Calculated properties

YbNi4Au (F-43m)
functional: r2SCAN
ΔH$_f$: -0.25 eV atom⁻¹

MnCo2Ge2 (P-3m1)
functional: r2SCAN
magnetic moment per atom: 0.00 μ_B/atom

half-Heusler FeTiTe
functional: r2SCAN+rVV10
atomic volume: 16.5 Å³/atom

Pb(OH)Cl (P63mc)
functional: r2SCAN+rVV10
ΔH$_f$: -1.28 eV atom⁻¹
observed: Pb(OH)Cl (laurionite, Pnma): formation enthalpy = -110.1 kcal/mol

SrMnO2 (Cmc21)
functional: r2SCAN+U
highest magnetic moment on any atom: 3.92 Bohr magnetons
magnetic polarization J: 0.00 T
energy change from FM to the most stable non-FM ordering: -108 meV per magnetic atom

KNaPdC2 (P-3m1)
functional: r2SCAN+rVV10
atomic volume: 20.9 Å³/atom

Cs2La3SbTe4 (R-3m)
functional: r2SCAN+rVV10
magnetic moment per atom: 0.00 μ_B/atom

scheelite-type TlReO$_4$, NSP calculation
functional: HSE06
atomic volume: 19.5 Å³/atom
observed: TlReO4 (P21/c): volume = 18.22 Å³/atom (diffraction)

CaTmNiGe3 (P6/mmm)
functional: r2SCAN
atomic volume: 19.9 Å³/atom

FeVO$_4$·H$_2$O (P$\bar{1}$)
functional: PBE
highest magnetic moment on any atom: 3.67 Bohr magnetons
magnetic polarization J: 0.00 T
energy change from FM to the most stable non-FM ordering: -46 meV per magnetic atom

CrV$_2$I$_6$ (C2/m)
functional: r2SCAN+U+rVV10
atomic volume: 32.9 Å³/atom

orthorhombic EuCoO$_3$
functional: r2SCAN
ρ: 8.16 g/cm^3
decomposition energy ΔE$_d$ (compound minus competing phases): -1 meV atom⁻¹
atomisation energy per atom: 5.34 eV atom⁻¹
DOS(E$_F$): 0.07 per eV per atom